crystal, symmetry, system, functional, remark, result, experiment
MoCrN2, Cm, -, DFT (PBEsol), -, volume 10.3 Å^3/atom, -
Cr2FeCoO6, R3, +1% biaxial strain in the (11-20) plane, DFT (PBEsol), -, volume 9.4 Å^3/atom, -
B2 RuTa, Pm-3m, -, DFT (PBEsol), doubtful: the cell is unstable against strain in DFT, elastic stiffness c11 139.9 GPa; elastic stiffness c12 338.4 GPa; elastic stiffness c44 90.98 GPa, -
SnCdCu2O4, C2/m, +2% biaxial strain in the (001) plane, DFT (PBEsol), -, E(ε) − E(0) 7.194 meV per atom; average in-plane stress (tensile positive) 4.264 GPa, -
TiN, P63/mmc, "+2% uniaxial strain along [11-20], other dimensions held", BLYP, -, DOS near EF (about ±0.2 eV) 0.536 states/eV per atom, -
W3GeSi5, Fmm2, -2% uniaxial strain along [001], DFT (PBE), -, volume 13.8 Å^3/atom, -
Al7Cu3Co2Ru2, P4mm, at 12 GPa, LDA (VWN), doubtful, maximum site-projected spin moment 0.000 μ_B, -
WMgSr2O6, I4/m, "-3.6% biaxial strain in the (001) plane, other dimensions held", DFT (PBE), -, static dielectric constant 17.1, -
CrVCl6, -, 2D sheet, r2SCAN meta-GGA, -, electron affinity χ 5.81 eV, -
B20 CoSi, P213, on the lattice of CoGe, SevenNet-0 (machine-learned potential), -, bulk modulus B0 49 GPa, unstrained CoSi (P213): bulk modulus = 207 GPa
FeZrH2, Cmmm, -, DFT (PBEsol), -, calculated band gap Eg 0.00 eV, -
MgCd4O5, Cm, at 2.5 GPa, DFT (PBEsol), -, volume 14.8 Å^3/atom, -
Hf2Li6S7, C2/c, -, DFT (PBE), -, formation energy per atom -1.45 eV atom⁻¹, -
Rb2CO3, P63/mcm, -, DFT (PBEsol), -, formation energy per atom -1.75 eV atom⁻¹, Rb2CO3 (P21/c): formation enthalpy = -1136 kJ/mol (298 K)
HfZr2NbO8, I-4, -, DFT-LDA, doubtful, DOS near EF (about ±0.4 eV) 0.330 states/eV per atom, -
ScAgBr4, P2/m, -, DFT-LDA, -, bulk modulus B0 21 GPa, -
wurtzite SiGe, P63mc, -, DFT (PBEsol), -, vL (polycrystal) 6.331 km s⁻¹; transverse wave speed cT in a polycrystalline solid 3.783 km s⁻¹; Debye temperature from elastic constants 448.7 K, -
ScYN2, R-3m, -, PET-OMat-S (machine-learned potential), -, ΔE vs. P4/mmm order -30.81 meV per atom, -
WSeS, Cm, +1% biaxial strain in the (001) plane, HSE06@PBE, -, calculated smallest valence-to-conduction band gap at the same k-point 1.508 eV, "WSeS (alloy, P63/mmc): optical gap = 1.77 eV (1 layer, micro-photoluminescence peak)"
HfZrO4, P21, on the lattice of ZrTiO4, DFT (PBE), doubtful, directional harmonic mean hole mass ⟨1/mh*⟩⁻¹ 2.072 m_0, -
perovskite CdCsF3, -, +1.2% uniaxial strain along [001], r2SCAN meta-GGA, -, conduction-band effective mass 0.42 m_0, -
cubic ZrO2, -, at 4 GPa, DFT (PBE), -, volume 11.0 Å^3/atom, ZrO2 (Fm-3m) at ambient pressure: volume = 11.34 Å³/atom (diffraction)
Ga2La, P6/mmm, -, r2SCAN meta-GGA, -, DOS near EF (about ±0.2 eV) 0.456 states/eV per atom; ⟨vF⟩ 5.221 10⁵ m/s, -
Heusler FeCo2Si, -, -, DFT (PBE), -, ⟨vF⟩ 2.859 10⁵ m/s; maximum site-projected spin moment 2.767 μ_B; direction-averaged Drude plasma frequency 6.136 eV; ⟨ρλ⟩ (orientational average) 8.447 10⁻¹⁶ Ω m², "ordered moment = 2.6 μB (L2_1 full Heusler, for Fe, 300 K, XMCD at L2)"
InY2N3, P-3m1, -, PW91, -, elastic stiffness c33 288.6 GPa; elastic stiffness c44 70.34 GPa; νH 0.265; vL (polycrystal) 6.417 km s⁻¹; transverse wave speed cT in a polycrystalline solid 3.628 km s⁻¹; Debye temperature from elastic constants 495.4 K, -
FeMnO2, I41/amd, -, r²SCAN+rVV10, -, net magnetic moment μ 2.23 μ_B/atom, -
MnCs3Br5, I4/mcm, -, SevenNet-0 (machine-learned potential), -, formation energy per atom -1.62 eV atom⁻¹, -
Ge2As2Te5, P-3m1, +1.5% uniaxial strain along [11-20], HSE06@PBE, "doubtful: the k-points may have missed a band edge, or a crossing of bands", calculated band gap Eg 0.46 eV, -
SnAl2CaO6, R32, at 5 GPa, PBE0@PBE, -, calculated band gap Eg 3.48 eV, -
In2BAs3, P3m1, "+3% biaxial strain in the (0001) plane, other dimensions held", DFT (PBE), -, average nearest-neighbor distance 2.426 Å; minimum first-shell distance around In 2.638 Å; maximum distance from In to its first-shell neighbors 2.697 Å, -
Cd2SeTe, P3m1, +3% biaxial strain in the (0001) plane, r2SCAN meta-GGA, -, volume 33.1 Å^3/atom, -
Fe2GeS2Se, Pc, -, PET-OMAD-S (machine-learned potential), -, volume 14.1 Å^3/atom, -